First-principles data

crystal; symmetry; case; method; remark; result; measured
Y5Sb4S; I4/m; -; r²SCAN; -; net magnetic moment μ 0.0 μB per atom; -
Cd3ZnS4; P-43m; -; r²SCAN; -; high-frequency dielectric constant ε∞ (r2SCAN) 5.50; -
Mg3Sc9O2; P-3m1; -; r²SCAN; -; "calculated density 3.04 g/cm^3; formation energy ΔEcp relative to the most competing phases 36 meV per atom; atomisation energy per atom 4.28 eV per atom; total DOS at the Fermi energy 0.83 per eV per atom"; -
(110)-oriented B3 beryllium telluride surface; -; -; r²SCAN; -; "ionization potential (semilocal DFT) 5.42 eV; E_vac − E_CBM (semilocal DFT) 3.05 eV"; -
Hf2N (dihafnium nitride); P42/mnm; -; GGA-PBEsol; -; "calculated density 13.62 g/cm^3; formation energy ΔEcp relative to the most competing phases -9 meV per atom; total DOS at the Fermi energy 0.42 per eV per atom"; -
YZn11; I41/amd; (210) surface; RPBE; on (210), C next to Zn, O to Y and Zn; "dissociation barrier of adsorbed CO2 (RPBE) 0.55 eV; Ea(CO2(g) dissociative adsorption, RPBE) 0.267 eV; E_ads(dissociated CO2, adjacent fragments, RPBE) -0.05 eV; transition-state energy ETS for dissociative adsorption of CO2 with the RPBE functional 0.27 eV"; -
Dy3NSe3; Pnma; -; r²SCAN+rVV10; 4f moments left out; net magnetic moment μ 0.0 μB per atom; -
rhombohedral Ir3Te8; -; -; r²SCAN; -; E_form -0.3 eV per atom; -
fcc La; Fm-3m; (110) surface; r²SCAN; -; work function Φ 2.9 eV; La (P63/mmc): work function 3.3 eV (thermal work function)
Y2N; P-3m1; -; r²SCAN; -; E_form -1.2 eV per atom; -
SnCdCu2Te4; I-42m; neutral tellurium vacancy (VTe); r²SCAN+rVV10; -; vacancy-induced change in total magnetic moment 0.00 μ_B; -
Sc3CrO6; R-3; -; r²SCAN+U; the magnetic order is undecided; net magnetic moment μ 0.3 μB per atom; -
zircon-type hafnium silicate; -; -; r²SCAN+rVV10; -; E_form -3.5 eV per atom; formation enthalpy -2050 kJ/mol, or -3.542 eV/atom (powder, 298 K, drop solution calorimetry)
BaGe4O9; P321; -; HSE; -; "calculated Eg^dir 5.22 eV; bandgap calculated with spin–orbit coupling (SOC) 5.22 eV; calculated density 5.08 g/cm^3; formation energy ΔEcp relative to the most competing phases -44 meV per atom"; BaGe4O9 (hexagonal): density 5.09 g/cm³
shortite Na2Ca2C3O9; -; -; HSE; -; calculated E_gap 6.7 eV; optical gap 6.05 eV (powder, UV cutoff edge in diffuse reflectance)
UBaSi2O8; Cmcm; -; r²SCAN+rVV10; -; "calculated density 5.28 g/cm^3; formation energy ΔEcp relative to the most competing phases 11 meV per atom; atomisation energy per atom 6.64 eV per atom"; -
SnHPO4 (tin(II) hydrogen phosphate); P21/c; (001)-oriented surface; r²SCAN+rVV10; -; E_surf 0.4 J/m^2; -
(001)-oriented MoGeAs surface; C2/m; -; r²SCAN; on (001), nearest to As and Mo; H2 dissociation barrier starting from the gas-phase molecule at the r2SCAN level 0.144 eV; -
tau-MnAl; P4/mmm; (100) surface; r²SCAN; -; E_surf 1.9 J/m^2; -
ZnAl2Se4 (zinc aluminum selenide); I-4; -; r²SCANh; -; "calculated Eg^dir 3.46 eV; bandgap calculated with spin–orbit coupling (SOC) 3.34 eV; calculated density 4.28 g/cm^3; formation energy ΔEcp relative to the most competing phases -30 meV per atom"; band gap 3.52 eV (13 K, optical energy gap), density 4.37 g/cm³ (chalcopyrite type)
Pt5RbGe2; Immm; -; r²SCAN; -; E_form -0.4 eV per atom; -
(11-23)-oriented Ni3Mg2P surface; R-3m; spin polarization neglected; r²SCAN; -; work function Φ 4.1 eV; -
Ga2CuSr3; C2/c; -; r²SCAN; -; mean E_vac for a set of vacancies 1.06 eV; -
(010)-oriented Eu2Te5 surface; Cmcm; -; r²SCAN+rVV10; -; E_surf 0.2 J/m^2; -